Computed values

Q: What does DFT-LDA give for a Ta-for-Zr substitution in TiZrSi2 [#11] (12.5% Ta)?
A: The near-Fermi-level density of states (DOS, window half-width ≈ 0.4 eV) is 0.366 states/eV per atom.

Q: What does DFT (PBE) give for a Zr-for-Hf substitution (site 2 of 4) in Hf4N3 [#160] (25% Zr) (remark: doubtful)?
A: The near-Fermi-level density of states (DOS, window half-width ≈ 0.4 eV) is 0.452 states/eV per atom.

Task: estimate the DFT (PBE) result for the neutral Si vacancy (site 2 of 5) in MoW2GeSi5 [#107] (36-atom cell).
Answer: near-Fermi-level density of states (DOS, window half-width ≈ 0.4 eV) 0.276 states/eV per atom

Q: What does DFT-LDA give for a neutral Ti-on-P antisite (site 1 of 2) in Ti2P [P-62m] (27-atom cell)?
A: The near-Fermi-level density of states (DOS, window half-width ≈ 0.4 eV) is 0.848 states/eV per atom.

Task: estimate the revTPSS result for a P-for-B substitution in Nb3B2 [#127] (1 in 12).
Answer: near-Fermi-level density of states (DOS, window half-width ≈ 0.4 eV) 0.300 states/eV per atom

Task: estimate the DFT (PBEsol) result for a Pt-for-Ir substitution in A15 IrMo3 (12.5% Pt).
Answer: near-Fermi-level density of states (DOS, window half-width ≈ 0.4 eV) 1.070 states/eV per atom

Q: What does DFT (PBEsol) give for a Nb-for-Hf substitution (site 2 of 2) in HfWO4 [#47] (1 in 6) (remark: doubtful: the cells may differ in a second way, such as a distortion that only some of them made, so their differences needn't come from the stated change)?
A: The near-Fermi-level density of states (DOS, window half-width ≈ 0.4 eV) is 0.478 states/eV per atom.

Task: estimate the RPBE result for rock-salt hafnium nitride [#225].
Answer: near-Fermi-level density of states (DOS, window half-width ≈ 0.4 eV) 0.305 states/eV per atom

Q: What does DFT (PBE) give for MnS [Fm-3m] (remark: not the ground state)?
A: The near-Fermi-level density of states (DOS, window half-width ≈ 0.4 eV) is 0.611 states/eV per atom, the spin polarisation of the electronic states near the Fermi level is -19.29 % and the maximum spin magnetic moment on a single atom is 3.882 μ_B.
As measured, it has an ordered moment of 4.54 μB (for Mn, at 4.2 K, by neutron diffraction).

Q: What does DFT (PBEsol) give for the neutral B vacancy in Ru3YB2 [#191] (36-atom cell)?
A: The near-Fermi-level density of states (DOS, window half-width ≈ 0.4 eV) is 0.737 states/eV per atom.

Q: What does r2SCAN+rVV10 give for HgMg2 [#62]?
A: The near-Fermi-level density of states (DOS, window half-width ≈ 0.4 eV) is 0.298 states/eV per atom.

Task: estimate the revTPSS result for Nb2Ta2CN3 [#156].
Answer: near-Fermi-level density of states (DOS, window half-width ≈ 0.4 eV) 0.327 states/eV per atom

Q: What does r2SCAN meta-GGA give for an Au-for-Pt substitution (site 3 of 3) in Pt3Ru5 [#25] (16.7% Au)?
A: The near-Fermi-level density of states (DOS, window half-width ≈ 0.4 eV) is 1.075 states/eV per atom.

Task: estimate the DFT (PBE) result for AlW2Hf2C3 [#164].
Answer: near-Fermi-level density of states (DOS, window half-width ≈ 0.4 eV) 0.331 states/eV per atom

Task: estimate the DFT (PBEsol) result for Ga4N3As [#156].
Answer: near-Fermi-level density of states (DOS, window half-width ≈ 0.4 eV) 0.128 states/eV per atom

Task: estimate the DFT-LDA result for the neutral Ni vacancy in CsCl-type GaNi (32-atom cell).
Answer: near-Fermi-level density of states (DOS, window half-width ≈ 0.4 eV) 0.480 states/eV per atom

Q: What does vdW-DF-cx give for Cl substituting for S in TaMoS2Se2 [P-6m2] (1 in 8)?
A: The near-Fermi-level density of states (DOS, window half-width ≈ 0.4 eV) is 0.283 states/eV per atom.

Q: What does r2SCAN meta-GGA give for a Zn-for-Ni substitution (next to 8 Fe and 4 Pt) in Ni2PtCoFe4 [#123] (1 in 8)?
A: The near-Fermi-level density of states (DOS, window half-width ≈ 0.4 eV) is 0.697 states/eV per atom, the spin polarisation of the electronic states near the Fermi level is -61.08 %, the total magnetization of the cell is 57.78 μ_B and the maximum spin magnetic moment on a single atom is 2.955 μ_B.

Q: What does optB88-vdW give for an As-for-Sb substitution in pyrite-type gold diantimonide (1 in 16)?
A: The near-Fermi-level density of states (DOS, window half-width ≈ 0.4 eV) is 0.424 states/eV per atom.

Q: What does DFT (PBE) give for a Ru-for-vanadium substitution in C15 V2Zr (1 in 16) (remark: doubtful)?
A: The near-Fermi-level density of states (DOS, window half-width ≈ 0.4 eV) is 1.510 states/eV per atom.

Q: What does WC give for the neutral vanadium vacancy in VHfN2 [#156] (under +2.4% of biaxial strain in the (0001) plane, 36-atom cell)?
A: The near-Fermi-level density of states (DOS, window half-width ≈ 0.4 eV) is 0.430 states/eV per atom.

Task: estimate the PW91 result for a Sn-for-Sb substitution (site 4 of 5) in Ga4In2AsSb5 [#6] (10% Sn).
Answer: near-Fermi-level density of states (DOS, window half-width ≈ 0.4 eV) 0.120 states/eV per atom

Q: What does r2SCAN meta-GGA give for NaTi2O4 [Fd-3m]?
A: The near-Fermi-level density of states (DOS, window half-width ≈ 0.4 eV) is 0.321 states/eV per atom.

Q: What does DFT (PBE) give for a neutral Hf antisite on the S site in Hf2CS [#166] (28-atom cell)?
A: The near-Fermi-level density of states (DOS, window half-width ≈ 0.4 eV) is 0.389 states/eV per atom.

Q: What does DFT (PBE) give for Pd3Li2SN8 [#166]?
A: The near-Fermi-level density of states (DOS, window half-width ≈ 0.4 eV) is 0.589 states/eV per atom.

Task: estimate the r2SCAN meta-GGA result for BAlPSb [#25] (remark: doubtful).
Answer: near-Fermi-level density of states (DOS, window half-width ≈ 0.4 eV) 0.243 states/eV per atom

Task: estimate the DFT (PBEsol) result for a neutral Al antisite on the Mg site in Al2Mg [#227] (48-atom cell).
Answer: near-Fermi-level density of states (DOS, window half-width ≈ 0.4 eV) 0.388 states/eV per atom

Task: estimate the DFT (PBEsol) result for a Se-for-N substitution (next to 2 Nb and 4 Ti) in NbTi5C3N3 [#8] (16.7% Se).
Answer: near-Fermi-level density of states (DOS, window half-width ≈ 0.4 eV) 0.340 states/eV per atom

Q: What does DFT (PBEsol) give for AuPt3 [#221]?
A: The near-Fermi-level density of states (DOS, window half-width ≈ 0.4 eV) is 1.113 states/eV per atom.

Q: What does DFT (PBEsol) give for Ru2Si [Pnma]?
A: The near-Fermi-level density of states (DOS, window half-width ≈ 0.4 eV) is 0.770 states/eV per atom.

Task: estimate the PBE+rVV10L result for Ga3Pt2 [#164].
Answer: near-Fermi-level density of states (DOS, window half-width ≈ 0.4 eV) 0.228 states/eV per atom

Q: What does r2SCAN meta-GGA give for a Zn-for-Si substitution in Cr3Si (trichromium silicide) [#223] (12.5% Zn)?
A: The near-Fermi-level density of states (DOS, window half-width ≈ 0.4 eV) is 0.640 states/eV per atom.